Relaxed structures from a DFT study of interstitial Au in ZrSiO4 (I41/amd)

They can include metastable forms and reference structures, such as a clean host or a free molecule. Learned potentials proposed many of the starting structures, and made any amorphous part.

A periodic cell (AuO64Si16Zr16, charge +3), relaxed in HSE06 with forces of up to 0.19 eV/Å left:
97
Lattice="6.6226 -6.6226 5.988 6.6226 6.6226 5.988 -6.6226 -6.6226 5.988" pbc="T T T"
Au 1.675 0.217 1.588
O 1.211 -1.875 2.686
O -1.228 -1.747 2.667
Si -0.011 -1.719 3.757
Zr 3.444 1.714 3.809
O 3.296 -0.453 4.104
O 3.379 -2.893 4.21
O 0.012 -0.424 4.746
O -0.009 -2.885 4.873
Zr 0.047 -4.981 5.231
Si 3.31 -1.629 5.251
O -2.005 -4.837 5.582
O 2.086 1.645 5.584
O 2.112 -4.97 5.679
O 4.532 -4.993 5.666
O -4.457 -4.848 5.661
O 4.519 1.664 5.667
O 2.088 -1.644 6.314
O 4.527 -1.596 6.319
Si -3.158 -4.771 6.654
Zr 6.618 -1.637 6.732
Si 3.267 1.66 6.72
Zr 6.448 4.766 6.72
Si 3.321 -4.953 6.761
Zr -0.001 -1.683 6.759
O 6.494 -3.747 7.079
O 6.621 2.795 7.132
O -0.016 -6.192 7.155
O 0.019 -3.754 7.187
O 6.637 0.404 7.158
O 6.356 -6.222 7.29
O -3.031 -6.139 7.712
O 3.353 -6.162 7.843
O 3.328 -3.733 7.836
O 3.272 0.455 7.801
O 3.268 2.882 7.788
O -3.211 -3.721 7.855
Si 0.023 -4.981 8.232
Si 6.378 -4.822 8.23
Zr 3.298 -1.632 8.235
Si 6.631 1.6 8.244
Zr -3.169 -8.475 8.331
Zr 3.287 -8.257 8.261
O 1.23 -8.257 8.647
O 7.827 -1.696 8.644
O -1.177 -8.305 8.668
O 5.39 -1.706 8.672
O -1.222 -1.642 8.685
O 1.214 -1.627 8.676
O 7.871 -5.043 8.966
O -1.187 -4.987 9.333
O 1.219 -4.989 9.325
O 5.41 1.64 9.284
O 7.846 1.63 9.32
O 5.369 -4.827 9.427
Si 0.044 -8.276 9.736
Si 6.62 -1.693 9.734
Zr 3.332 1.701 9.678
Zr 3.255 -4.942 9.774
Si 0 -1.636 9.753
Zr 9.917 1.609 9.772
O 3.303 -9.462 10.135
O 3.315 -7.033 10.166
O 9.902 -2.881 10.172
O 3.199 -2.832 10.224
O 3.36 -0.377 10.178
O 9.912 -0.449 10.164
O 0.02 -9.497 10.789
O 0.011 -7.066 10.808
O -0.012 -2.887 10.817
O 6.685 -2.929 10.798
O 6.6 -0.478 10.815
O -0.007 -0.446 10.876
Zr -0.047 -11.545 11.13
Si 3.314 -8.258 11.232
Zr 0.019 -5.016 11.227
Si 9.88 -1.658 11.233
Si 3.332 -1.585 11.238
Zr 6.564 -4.998 11.331
O 2.077 -4.977 11.674
O 4.508 -4.98 11.695
O 2.098 -8.289 12.311
O 4.531 -8.268 12.31
O 4.506 -1.736 12.339
O 11.1 -1.685 12.306
O 8.692 -1.63 12.318
O 2.065 -1.412 12.368
Si 3.289 -5.011 12.746
Zr 6.64 -1.661 12.714
O 6.611 -6.192 13.145
O 6.621 -3.763 13.157
O 3.292 -6.202 13.831
O 3.283 -3.796 13.828
Zr 3.313 -8.252 14.226
Si 6.62 -4.981 14.225
O 5.395 -4.968 15.297
O 7.821 -4.984 15.313

A periodic cell (AuO64Si16Zr16, charge +2, net moment 1 μB), relaxed in HSE06 with forces of up to 0.11 eV/Å left:
97
Lattice="6.6226 -6.6226 5.988 6.6226 6.6226 5.988 -6.6226 -6.6226 5.988" pbc="T T T"
Au 1.647 0.237 1.492
O 1.208 -1.767 2.66
O -1.229 -1.741 2.653
Si -0.024 -1.69 3.745
Zr 3.365 1.689 3.799
O 3.282 -0.459 4.092
O 3.345 -2.895 4.171
O 0.008 -2.883 4.832
O -0.019 -0.43 4.765
Zr 0.042 -4.975 5.215
Si 3.299 -1.643 5.224
O 4.51 -4.981 5.638
O -2.017 -4.839 5.569
O 2.092 1.633 5.627
O 2.099 -4.988 5.651
O -4.465 -4.899 5.7
O 4.514 1.634 5.655
O 2.083 -1.651 6.297
O 4.519 -1.624 6.294
Si 3.304 -4.977 6.738
Si -3.139 -4.816 6.681
Zr -0.007 -1.668 6.738
Zr 6.613 -1.644 6.724
Si 3.287 1.637 6.73
Zr 6.492 4.787 6.699
O -0.023 -6.189 7.145
O 6.54 -3.735 7.108
O 6.637 0.405 7.14
O 6.597 2.804 7.125
O -0.005 -3.752 7.167
O 6.29 -6.158 7.257
O -2.996 -6.158 7.703
O 3.317 -6.189 7.816
O 3.299 -3.753 7.794
O 3.289 0.43 7.813
O 3.289 2.856 7.799
O -3.247 -3.735 7.853
Zr 3.287 -8.285 8.247
Si -0.01 -4.977 8.223
Zr 3.3 -1.669 8.223
Si 6.623 1.603 8.225
Zr -3.198 -8.459 8.26
Si 6.433 -4.816 8.28
O 1.222 -8.276 8.642
O 5.395 -1.675 8.649
O 7.828 -1.681 8.647
O -1.192 -8.315 8.652
O 1.21 -1.651 8.664
O -1.225 -1.625 8.668
O -1.217 -4.981 9.322
O 1.195 -4.987 9.309
O 7.758 -4.897 9.263
O 5.406 1.62 9.274
O 7.843 1.647 9.293
O 5.311 -4.839 9.392
Si 0.026 -8.291 9.723
Zr 3.251 -4.976 9.747
Si 6.612 -1.668 9.726
Si -0.005 -1.644 9.738
Zr 9.918 1.61 9.74
Zr 3.329 1.651 9.685
O 3.286 -9.503 10.136
O 3.286 -2.883 10.128
O 3.305 -7.071 10.151
O 9.911 -2.886 10.163
O 9.914 -0.455 10.157
O 3.314 -0.431 10.195
O 0.005 -9.51 10.785
O 0.002 -7.077 10.792
O -0.052 -2.896 10.79
O 6.631 -2.88 10.813
O 6.611 -0.448 10.798
O 0.011 -0.458 10.869
Zr -0.071 -11.556 11.161
Si 3.304 -8.291 11.223
Zr 0 -5.013 11.207
Si 3.317 -1.691 11.216
Si 9.891 -1.668 11.227
Zr 6.586 -4.972 11.266
O 2.074 -4.976 11.657
O 4.51 -5.003 11.675
O 2.088 -8.304 12.302
O 4.522 -8.298 12.3
O 2.085 -1.768 12.3
O 4.523 -1.741 12.307
O 8.694 -1.653 12.308
O 11.108 -1.693 12.298
Si 3.293 -5.02 12.725
Zr 6.628 -1.663 12.704
O 6.628 -6.194 13.136
O 6.628 -3.765 13.15
O 3.279 -6.218 13.809
O 3.318 -3.819 13.824
Zr 3.304 -8.266 14.222
Si 6.63 -4.986 14.218
O 5.402 -4.988 15.294
O 7.825 -4.989 15.321

A periodic cell (AuO64Si16Zr16, charge +1), relaxed in HSE06 with forces of up to 0.11 eV/Å left:
97
Lattice="6.6226 -6.6226 5.988 6.6226 6.6226 5.988 -6.6226 -6.6226 5.988" pbc="T T T"
Au 1.646 0.202 1.497
O -1.22 -1.72 2.65
O 1.207 -1.893 2.676
Si -0.014 -1.71 3.742
Zr 3.327 1.679 3.779
O 3.268 -0.462 4.096
O 3.353 -2.897 4.174
O 0.007 -0.44 4.754
O -0.024 -2.886 4.852
Zr 0.029 -4.973 5.225
Si 3.3 -1.648 5.223
O 4.517 -4.972 5.636
O -2.026 -4.859 5.589
O -4.441 -4.785 5.584
O 4.507 1.619 5.646
O 2.1 -4.985 5.651
O 2.09 1.628 5.65
O 2.084 -1.658 6.298
O 4.519 -1.624 6.294
Si 3.311 -4.975 6.732
Si -3.2 -4.829 6.667
Zr -0.008 -1.665 6.734
Zr 6.615 -1.65 6.724
Si 3.294 1.632 6.736
Zr 6.527 4.796 6.71
O 6.575 -3.727 7.123
O 6.638 0.4 7.146
O 6.567 2.794 7.117
O -0.018 -6.187 7.151
O 6.282 -6.138 7.248
O -0.005 -3.749 7.174
O -2.988 -6.141 7.712
O 3.311 -6.187 7.81
O -3.282 -3.729 7.838
O 3.299 -3.75 7.787
O 3.3 0.425 7.819
O 3.3 2.858 7.797
Zr 3.298 -8.281 8.239
Si -0.018 -4.974 8.229
Zr 3.301 -1.665 8.227
Si 6.623 1.604 8.226
Zr -3.232 -8.449 8.25
Si 6.492 -4.826 8.294
O 1.221 -8.282 8.645
O 5.397 -1.663 8.649
O -1.202 -8.313 8.65
O 1.21 -1.657 8.663
O 7.829 -1.677 8.659
O -1.225 -1.625 8.667
O -1.224 -4.972 9.325
O 1.193 -4.985 9.31
O 5.412 1.622 9.286
O 7.846 1.652 9.29
O 5.319 -4.859 9.372
O 7.734 -4.78 9.378
Si 0.016 -8.294 9.72
Zr 3.263 -4.974 9.737
Si 6.609 -1.657 9.732
Si -0.005 -1.648 9.738
Zr 9.928 1.613 9.742
Zr 3.325 1.665 9.7
O 3.327 -9.472 10.11
O 3.317 -2.887 10.109
O 3.301 -7.057 10.151
O 9.924 -2.888 10.163
O 9.92 -0.457 10.158
O 3.289 -0.44 10.206
O -0.007 -9.511 10.785
O -0.002 -7.08 10.791
O -0.059 -2.898 10.787
O 6.589 -2.848 10.84
O 6.615 -0.434 10.799
O 0.025 -0.462 10.865
Zr -0.033 -11.566 11.181
Si 3.308 -8.28 11.217
Zr -0.011 -5.011 11.206
Si 3.308 -1.71 11.219
Si 9.901 -1.672 11.229
Zr 6.591 -4.957 11.25
O 2.07 -4.971 11.659
O 4.505 -5.002 11.663
O 2.087 -8.3 12.291
O 4.52 -8.285 12.3
O 2.087 -1.891 12.284
O 4.514 -1.722 12.311
O 8.696 -1.658 12.303
O 11.118 -1.691 12.299
Si 3.294 -5.02 12.722
Zr 6.618 -1.658 12.712
O 6.617 -6.198 13.13
O 6.616 -3.765 13.152
O 3.277 -6.223 13.803
O 3.349 -3.829 13.831
Zr 3.301 -8.274 14.223
Si 6.622 -4.991 14.213
O 5.41 -5.004 15.302
O 7.827 -4.995 15.298

A periodic cell (AuO64Si16Zr16, net moment 1 μB), relaxed in HSE06 with forces of up to 0.13 eV/Å left:
97
Lattice="6.6226 -6.6226 5.988 6.6226 6.6226 5.988 -6.6226 -6.6226 5.988" pbc="T T T"
Au 1.529 0.047 2.175
O -1.2 -1.669 2.658
O 1.215 -2.173 2.777
Si -0.006 -1.742 3.762
Zr 3.378 1.683 3.76
O 3.402 -2.885 4.177
O 3.41 -0.436 4.179
O 0.037 -0.458 4.778
O -0.103 -2.89 4.899
Zr -0.003 -4.966 5.241
Si 3.346 -1.657 5.241
O -2.083 -4.876 5.59
O 4.478 -4.933 5.609
O 2.097 1.639 5.625
O -4.517 -4.99 5.694
O 2.068 -4.963 5.656
O 4.519 1.661 5.663
O 2.104 -1.669 6.291
O 4.542 -1.639 6.338
Si 3.29 -4.966 6.723
Si -3.24 -4.945 6.715
Zr 0.004 -1.654 6.739
Zr 6.631 -1.599 6.725
Si 3.29 1.648 6.732
Zr 6.6 4.891 6.726
O 6.236 -5.987 7.117
O 6.548 -3.627 7.118
O 6.57 2.838 7.11
O -0.006 -6.173 7.161
O -0.007 -3.739 7.185
O 6.63 0.448 7.154
O -2.87 -6.158 7.738
O 3.294 -6.184 7.797
O -3.312 -3.756 7.823
O 3.3 -3.75 7.792
O 3.296 0.434 7.81
O 3.288 2.869 7.801
Zr -3.212 -8.393 8.231
Zr 3.324 -8.276 8.23
Si -0.006 -4.96 8.237
Si 6.432 -4.766 8.233
Zr 3.32 -1.663 8.229
Si 6.615 1.659 8.232
O -1.156 -8.296 8.634
O 1.252 -8.255 8.646
O -1.212 -1.627 8.666
O 1.224 -1.639 8.656
O 5.408 -1.637 8.668
O 7.844 -1.636 8.668
O 1.208 -4.975 9.31
O 7.688 -4.647 9.335
O 7.826 1.647 9.308
O 5.394 1.659 9.285
O -1.193 -4.918 9.352
O 5.303 -4.87 9.359
Si 0.042 -8.268 9.721
Zr 3.262 -4.976 9.733
Si 0.011 -1.632 9.735
Si 6.624 -1.636 9.739
Zr 9.919 1.646 9.738
Zr 3.306 1.651 9.727
O 3.306 -9.491 10.139
O 3.317 -2.89 10.113
O 3.323 -7.065 10.152
O 9.954 -2.872 10.156
O 3.323 -0.453 10.175
O 9.937 -0.442 10.157
O 0.028 -9.481 10.785
O 0.01 -7.047 10.792
O -0.005 -2.868 10.793
O 6.603 -2.833 10.843
O 0.025 -0.44 10.845
O 6.618 -0.419 10.811
Zr -0.04 -11.556 11.213
Si 3.319 -8.283 11.226
Zr -0.002 -4.96 11.224
Zr 6.595 -4.94 11.237
Si 3.322 -1.703 11.218
Si 9.936 -1.655 11.228
O 2.086 -4.98 11.656
O 4.518 -5.001 11.665
O 2.098 -8.282 12.297
O 4.524 -8.27 12.316
O 2.104 -1.821 12.271
O 4.547 -1.733 12.288
O 8.72 -1.658 12.296
O 11.149 -1.671 12.302
Si 3.305 -5.013 12.728
Zr 6.634 -1.644 12.716
O 6.633 -6.184 13.133
O 6.641 -3.758 13.144
O 3.288 -6.219 13.806
O 3.341 -3.82 13.821
Zr 3.311 -8.283 14.224
Si 6.632 -4.977 14.219
O 5.414 -4.987 15.294
O 7.839 -4.975 15.304

A periodic cell (AuO64Si16Zr16, charge -1), relaxed in HSE06 with forces of up to 0.22 eV/Å left:
97
Lattice="6.6226 -6.6226 5.988 6.6226 6.6226 5.988 -6.6226 -6.6226 5.988" pbc="T T T"
O -1.253 -1.666 2.662
O 1.181 -1.675 2.669
Si -0.041 -1.659 3.735
Zr 3.04 1.541 3.862
O 3.378 -2.882 4.176
O 3.182 -0.485 4.169
O -0.063 -2.877 4.786
O -0.03 -0.46 4.837
Zr -0.007 -4.968 5.234
Si 3.292 -1.682 5.255
O -4.568 -5.052 5.649
O 4.491 -5.115 5.624
O 2.139 -4.889 5.631
O -2.13 -5.04 5.716
O 1.998 1.599 5.745
O 4.434 1.569 5.673
O 2.068 -1.767 6.314
O 4.492 -1.459 6.3
Zr -0.032 -1.661 6.713
Zr 6.598 4.947 6.744
Si -3.381 -5.022 6.755
Si 3.314 -4.83 6.84
Zr 6.532 -1.693 6.765
Si 3.26 1.591 6.795
O -0.012 -3.744 7.024
O 0.264 -6.173 7.109
O 6.536 -6.209 7.195
O 6.702 -3.785 7.17
O 6.593 0.419 7.197
O 6.551 2.852 7.188
O 4.142 -3.586 7.527
O -3.439 -6.223 7.848
O 3.388 -6.197 7.825
O -3.495 -3.756 7.786
O 3.287 2.83 7.84
O 3.243 0.38 7.865
O 2.091 -4.196 8.029
Si 0.623 -4.944 8.124
Zr -3.341 -8.314 8.238
Si 6.494 -4.979 8.249
Zr 3.288 -1.829 8.202
Zr 3.29 -8.288 8.251
Si 6.579 1.638 8.265
O -1.237 -8.212 8.647
O 1.163 -1.642 8.632
O 1.189 -8.307 8.712
O 7.783 -1.668 8.675
O -1.267 -1.626 8.709
O 5.371 -1.612 8.684
Au -1.391 -4.164 8.88
O 5.367 1.619 9.343
O 7.802 1.65 9.33
O 5.336 -5.017 9.39
O 7.697 -4.988 9.361
O 1.114 -5.514 9.595
Si -0.051 -8.285 9.763
Zr 3.203 -5.057 9.768
Si -0.004 -1.651 9.752
Si 6.574 -1.659 9.757
Zr 3.266 1.575 9.756
Zr 9.922 1.62 9.809
O 3.277 -9.553 10.185
O 3.332 -7.124 10.187
O 3.27 -2.952 10.155
O 9.817 -2.923 10.175
O 3.272 -0.511 10.168
O 9.848 -0.498 10.165
O -0.085 -9.532 10.81
O 0.069 -2.865 10.845
O 6.578 -2.881 10.829
O -0.003 -0.451 10.836
O 6.6 -0.456 10.839
O -0.154 -7.138 10.903
Zr -0.07 -11.613 11.244
Si 3.285 -1.72 11.23
Si 9.888 -1.703 11.248
Si 3.269 -8.342 11.257
Zr -0.06 -5.039 11.286
Zr 6.504 -4.97 11.268
O 2.043 -4.967 11.727
O 4.469 -5.004 11.708
O 2.031 -8.27 12.306
O 2.083 -1.716 12.328
O 4.505 -1.69 12.311
O 11.13 -1.721 12.287
O 4.473 -8.334 12.353
O 8.697 -1.704 12.352
Si 3.259 -4.985 12.784
Zr 6.609 -1.64 12.752
O 6.559 -6.189 13.155
O 6.569 -3.747 13.174
O 3.257 -6.212 13.841
O 3.291 -3.767 13.845
Zr 3.209 -8.275 14.239
Si 6.587 -4.976 14.236
O 5.372 -5 15.303
O 7.8 -4.984 15.305

A periodic cell (AuO64Si16Zr16, charge -2, net moment 1 μB), relaxed in HSE06 with forces of up to 0.22 eV/Å left:
97
Lattice="6.6226 -6.6226 5.988 6.6226 6.6226 5.988 -6.6226 -6.6226 5.988" pbc="T T T"
O 1.17 -1.623 2.64
O -1.256 -1.688 2.699
Zr 3.114 1.678 3.688
Si -0.017 -1.684 3.753
O 3.326 -0.404 4.091
O 3.206 -2.821 4.211
O 0.04 -2.923 4.809
O 0.033 -0.506 4.857
Zr -0.003 -5 5.232
Si 3.283 -1.558 5.239
O 4.498 -4.985 5.526
O 2.128 -5.17 5.585
O -4.554 -4.987 5.614
O -2.143 -4.98 5.632
O 2.048 1.695 5.635
O 4.479 1.689 5.681
O 4.52 -1.643 6.305
O 2.129 -1.197 6.29
Si -3.361 -4.96 6.707
Zr 6.622 -1.683 6.712
Zr -0.005 -1.611 6.739
Si 3.258 1.721 6.719
Zr 6.569 5.011 6.743
Si 3.442 -4.958 6.781
O -0.106 -6.262 7.146
O 6.452 -6.148 7.148
O 6.783 -3.726 7.087
O 6.579 0.455 7.147
O -0.319 -3.873 7.182
O 6.573 2.901 7.159
Au 1.939 -3.478 7.619
O 3.263 -6.277 7.764
O -3.411 -6.18 7.768
O -3.378 -3.741 7.776
O 3.312 0.55 7.85
O 3.232 2.925 7.801
O 4.601 -4.256 7.877
Zr -3.358 -8.268 8.231
Zr 3.261 -8.26 8.235
Si 6.253 -4.885 8.209
Zr 3.389 -1.472 8.238
Si 6.58 1.673 8.218
Si -0.213 -5.095 8.263
O 1.167 -8.267 8.639
O 5.441 -1.617 8.623
O -1.269 -8.293 8.652
O -1.245 -1.643 8.659
O 7.854 -1.644 8.664
O 1.197 -1.429 8.737
O 7.656 -4.874 9.249
O -1.405 -5.045 9.335
O 7.791 1.644 9.292
O 5.374 1.675 9.309
O 1.004 -5.133 9.356
O 5.408 -5.382 9.588
Si -0.046 -8.273 9.715
Zr 3.358 -4.977 9.654
Si 6.634 -1.661 9.72
Si -0.047 -1.606 9.748
Zr 3.281 1.7 9.742
Zr 9.883 1.651 9.743
O 3.23 -7.061 10.142
O 9.9 -2.881 10.129
O 3.351 -2.843 10.096
O 9.951 -0.47 10.108
O 3.261 -9.486 10.163
O 3.349 -0.407 10.167
O -0.02 -9.497 10.769
O -0.071 -7.088 10.821
O -0.035 -2.862 10.776
O 6.547 -2.881 10.78
O -0.091 -0.42 10.848
O 6.586 -0.45 10.789
Zr -0.027 -11.568 11.226
Si 3.272 -8.258 11.223
Zr -0.072 -4.973 11.223
Zr 6.565 -5.017 11.239
Si 3.288 -1.661 11.206
Si 9.902 -1.663 11.205
O 2.032 -4.927 11.636
O 4.485 -4.872 11.725
O 4.476 -8.28 12.292
O 2.057 -8.242 12.292
O 4.477 -1.668 12.312
O 8.667 -1.674 12.254
O 11.108 -1.683 12.295
O 2.045 -1.647 12.254
Si 3.23 -4.926 12.727
Zr 6.583 -1.689 12.698
O 6.582 -6.132 13.136
O 6.62 -3.713 13.163
O 3.251 -6.162 13.787
O 3.205 -3.72 13.827
Zr 3.305 -8.262 14.196
Si 6.592 -4.939 14.219
O 7.807 -4.962 15.295
O 5.367 -4.932 15.264

A periodic cell (AuO64Si16Zr16, charge -3), relaxed in HSE06:
97
Lattice="6.6226 -6.6226 5.988 6.6226 6.6226 5.988 -6.6226 -6.6226 5.988" pbc="T T T"
O 1.221 -1.889 2.689
O -1.205 -1.646 2.667
Si 0.016 -1.705 3.748
Zr 3.301 1.694 3.688
O 3.271 -2.802 4.103
O 3.328 -0.408 4.12
O 0.04 -0.472 4.796
O -0.006 -2.895 4.855
Si 3.308 -1.624 5.212
Zr 0.135 -4.994 5.297
O 4.53 -4.557 5.387
O -4.367 -4.713 5.548
O -2.008 -4.96 5.552
O 2.272 -5.047 5.682
O 2.088 1.632 5.664
O 4.524 1.596 5.739
O 2.1 -1.682 6.303
O 4.524 -1.63 6.289
Si 3.66 -5.065 6.733
Zr -0.005 -1.696 6.745
Zr 6.629 -1.656 6.727
Zr 6.566 4.921 6.744
Si -3.113 -4.999 6.776
Si 3.282 1.621 6.757
O 0.181 -6.22 7.117
O 5.352 -5.766 7.062
O -0.116 -3.799 7.171
O 6.609 -3.68 7.182
O 6.678 0.414 7.177
O 6.616 2.846 7.155
Au -4.966 -6.292 7.482
O 3.429 -3.801 7.797
O -3.298 -3.68 7.786
O 3.275 0.395 7.825
O 3.287 2.854 7.818
O 3.131 -6.221 7.851
O -2.036 -5.762 7.906
Zr -3.255 -8.329 8.224
Zr 3.3 -8.265 8.243
Si -0.348 -5.063 8.235
Si 6.427 -5 8.192
Zr 3.315 -1.696 8.222
Si 6.644 1.636 8.242
O -1.176 -8.329 8.648
O 5.398 -1.635 8.65
O 1.239 -8.305 8.668
O 1.212 -1.682 8.665
O -1.212 -1.63 8.679
O 7.838 -1.645 8.668
O 1.04 -5.046 9.286
O 5.421 1.635 9.274
O 7.857 1.669 9.328
O 5.32 -4.96 9.415
O 7.678 -4.714 9.42
O -1.218 -4.555 9.582
Si 0.026 -8.28 9.732
Zr 3.176 -4.995 9.673
Si 6.612 -1.65 9.727
Zr 9.963 1.691 9.73
Si 0.003 -1.624 9.757
Zr 3.34 1.673 9.756
O 3.39 -9.439 10.108
O 3.318 -2.895 10.112
O 9.879 -2.853 10.145
O 3.292 -7.045 10.175
O 3.272 -0.472 10.172
O 9.979 -0.433 10.169
O 0.054 -9.475 10.811
O -0.046 -7.054 10.786
O 6.545 -2.816 10.847
O -0.017 -0.406 10.847
O 6.642 -0.422 10.781
O 0.041 -2.801 10.867
Si 3.322 -8.272 11.229
Zr -0.027 -4.93 11.226
Zr 6.594 -4.95 11.202
Si 3.296 -1.705 11.22
Si 9.907 -1.658 11.224
Zr 0.012 -11.551 11.278
O 2.077 -4.954 11.629
O 4.513 -4.988 11.682
O 2.096 -8.267 12.288
O 4.536 -8.258 12.305
O 2.09 -1.888 12.28
O 8.694 -1.683 12.289
O 11.109 -1.707 12.309
O 4.516 -1.647 12.301
Si 3.29 -4.988 12.714
Zr 6.633 -1.641 12.715
O 6.66 -6.228 13.131
O 6.648 -3.768 13.137
O 3.257 -6.21 13.779
O 3.317 -3.778 13.801
Zr 3.306 -8.28 14.227
Si 6.652 -5.001 14.198
O 5.41 -5.025 15.215
O 7.847 -4.99 15.291

A periodic cell (AuO64Si16Zr16, charge -4, net moment 1 μB), relaxed in HSE06:
97
Lattice="6.6226 -6.6226 5.988 6.6226 6.6226 5.988 -6.6226 -6.6226 5.988" pbc="T T T"
Au 1.656 0.309 1.498
O 1.208 -1.981 2.726
O -1.213 -1.645 2.682
Zr 3.286 1.694 3.639
Si 0.01 -1.723 3.757
O 3.275 -2.8 4.113
O 3.306 -0.392 4.123
O 0.051 -0.479 4.796
O -0.036 -2.9 4.88
Si 3.301 -1.612 5.205
Zr 0.127 -4.995 5.307
O 4.534 -4.557 5.377
O -4.368 -4.698 5.537
O -2.021 -4.976 5.559
O 2.273 -5.043 5.687
O 2.093 1.64 5.666
O 4.547 1.59 5.772
O 2.095 -1.682 6.302
O 4.516 -1.613 6.286
Si 3.668 -5.061 6.727
Zr 6.628 -1.646 6.721
Si -3.137 -4.994 6.789
Zr -0.007 -1.693 6.751
Si 3.286 1.623 6.757
Zr 6.591 4.905 6.763
O 0.179 -6.217 7.121
O 5.344 -5.748 7.06
O -0.12 -3.797 7.179
O 6.561 -3.633 7.206
O 6.685 0.404 7.189
O 6.642 2.822 7.158
O 3.133 -6.218 7.847
O 3.431 -3.798 7.789
O -3.25 -3.633 7.761
O 3.265 0.396 7.828
O 3.286 2.856 7.822
O -2.032 -5.748 7.907
Zr -3.278 -8.342 8.202
Zr 3.307 -8.264 8.238
Si -0.357 -5.061 8.241
Si 6.45 -4.992 8.18
Zr 3.317 -1.693 8.216
Si 6.652 1.627 8.251
O -1.167 -8.317 8.64
O 1.247 -8.306 8.672
O 1.216 -1.683 8.666
O -1.205 -1.613 8.682
O 5.392 -1.609 8.656
O 7.837 -1.643 8.673
O 1.038 -5.043 9.28
O 5.42 1.636 9.276
O 7.854 1.648 9.348
O 5.332 -4.975 9.409
O 7.676 -4.693 9.434
O -1.223 -4.556 9.591
Si 0.026 -8.279 9.73
Zr 3.184 -4.996 9.662
Si 6.609 -1.645 9.728
Zr 9.966 1.7 9.727
Si 0.01 -1.612 9.763
Zr 3.333 1.671 9.759
O 3.398 -9.438 10.111
O 3.35 -2.901 10.086
O 9.881 -2.848 10.143
O 3.293 -7.044 10.169
O 3.26 -0.48 10.172
O 9.978 -0.427 10.174
O 0.053 -9.471 10.812
O -0.044 -7.049 10.782
O 6.536 -2.813 10.846
O 0.005 -0.391 10.844
O 6.642 -0.421 10.786
O 0.035 -2.801 10.856
Si 3.326 -8.268 11.228
Zr 6.601 -4.951 11.199
Zr -0.03 -4.923 11.228
Si 3.301 -1.724 11.211
Si 9.908 -1.657 11.226
Zr 0.026 -11.55 11.326
O 2.081 -4.976 11.608
O 4.514 -4.986 11.68
O 2.104 -1.986 12.241
O 2.097 -8.265 12.282
O 4.543 -8.231 12.299
O 8.687 -1.684 12.284
O 11.101 -1.694 12.316
O 4.525 -1.645 12.286
Si 3.283 -4.996 12.705
Zr 6.627 -1.641 12.72
O 6.67 -6.227 13.129
O 6.649 -3.766 13.134
O 3.249 -6.219 13.768
O 3.293 -3.801 13.798
Zr 3.307 -8.269 14.232
Si 6.648 -4.999 14.199
O 5.388 -5.031 15.185
O 7.843 -4.982 15.289

A periodic cell (AuO64Si16Zr16, charge -5), relaxed in HSE06 with forces of up to 0.14 eV/Å left:
97
Lattice="6.6226 -6.6226 5.988 6.6226 6.6226 5.988 -6.6226 -6.6226 5.988" pbc="T T T"
O -1.208 -1.647 2.685
O 1.205 -2.086 2.771
Zr 3.247 1.687 3.544
Si 0.009 -1.743 3.765
O 3.295 -2.803 4.126
O 3.305 -0.382 4.121
O 0.069 -0.485 4.789
O -0.07 -2.905 4.906
Si 3.301 -1.601 5.199
Zr 0.125 -4.996 5.322
O 4.553 -4.601 5.355
O -2.025 -4.986 5.549
O -4.355 -4.677 5.531
O 2.126 1.644 5.644
O 2.273 -5.03 5.695
O 4.623 1.584 5.89
O 2.093 -1.684 6.297
O 4.508 -1.586 6.291
Si 3.679 -5.062 6.715
Zr 6.628 -1.629 6.718
Si -3.149 -4.967 6.789
Zr -0.008 -1.687 6.755
Si 3.296 1.624 6.759
Zr 6.639 4.893 6.778
O 0.181 -6.218 7.131
O 5.343 -5.73 7.082
O -0.128 -3.795 7.194
O 6.731 0.398 7.201
O 6.695 2.812 7.163
O 6.489 -3.568 7.252
Au -4.965 -6.321 7.483
O -3.177 -3.568 7.716
O 3.132 -6.218 7.836
O 3.44 -3.795 7.774
O 3.225 0.4 7.839
O 3.255 2.857 7.83
O -2.031 -5.731 7.887
Zr -3.327 -8.353 8.185
Zr 3.313 -8.266 8.232
Si 6.463 -4.965 8.182
Zr 3.319 -1.688 8.213
Si -0.366 -5.062 8.253
Si 6.661 1.623 8.256
O -1.17 -8.315 8.633
O 1.247 -8.312 8.677
O 1.218 -1.687 8.671
O -1.198 -1.588 8.676
O 5.383 -1.558 8.668
O 7.835 -1.647 8.684
O 1.039 -5.029 9.272
O 5.405 1.637 9.25
O 5.337 -4.986 9.419
O 7.665 -4.672 9.442
O 7.84 1.632 9.379
Zr 3.187 -4.997 9.646
O -1.241 -4.601 9.614
Si 0.018 -8.289 9.731
Si 6.602 -1.636 9.733
Zr 9.965 1.703 9.717
Si 0.009 -1.602 9.768
Zr 3.323 1.669 9.754
O 3.412 -9.434 10.113
O 3.385 -2.905 10.06
O 9.893 -2.85 10.132
O 3.292 -7.043 10.156
O 3.24 -0.486 10.18
O 9.975 -0.428 10.179
O 0.041 -9.473 10.823
O -0.041 -7.051 10.777
O 0.014 -2.803 10.841
O 6.52 -2.809 10.845
O 0.005 -0.382 10.845
O 6.642 -0.419 10.8
Si 3.332 -8.259 11.224
Zr 6.611 -4.952 11.204
Zr -0.029 -4.92 11.238
Si 3.301 -1.745 11.203
Si 9.915 -1.666 11.225
Zr 0.065 -11.559 11.422
O 2.095 -4.993 11.577
O 4.529 -4.985 11.706
O 2.107 -2.1 12.194
O 2.099 -8.269 12.272
O 4.552 -8.181 12.286
O 8.687 -1.689 12.279
O 11.104 -1.691 12.322
O 4.519 -1.646 12.283
Si 3.273 -5 12.7
Zr 6.62 -1.643 12.725
O 6.71 -6.223 13.118
O 6.68 -3.765 13.126
O 3.204 -6.225 13.755
O 3.242 -3.811 13.793
Zr 3.306 -8.251 14.236
Si 6.639 -4.998 14.198
O 5.313 -5.037 15.069
O 7.81 -4.978 15.312
